Computed values

We ran rev-vdW-DF2 on hexagonal AlB<sub>5</sub>N<sub>6</sub> [No. 189] and found that its average volume per atom is 9.6 A^3/atom. When rutile chromium dioxide is calculated with GGA-PBEsol (remark: not the ground state), the average volume per atom is 9.3 A^3/atom. When it is measured, the volume is 9.50 Å³/atom (diffraction).